Experiment gives unstrained In1 N1 (P63mc) a volume of 15.39 Å³/atom (diffraction). With DFT-PBEsol, we obtain for In1 N1 (-1.5% uniaxial strain along [0001]) a V/N of 15 Å³/atom.
When Nb2O5 (P2/m) is measured, the density is 4.55 g/cm³ (H-Nb2O5) and a = 21.08, b = 3.83, c = 19.33 Å (298 K, powder X-ray diffraction, on the paper's own axes). Calculations on Nb2O5 (space group P2/m) with DFT-r2SCAN yield a ρ$_{calc}$ of 4.566 g/cm3, a mean NN distance of 1.921 angstrom, a length of lattice vector a of 3.837 angstrom, a b-axis length of 3.850 angstrom, a length of lattice vector c of 6.775 angstrom and an angle between the a and c axes of the conventional cell of 105.0 deg.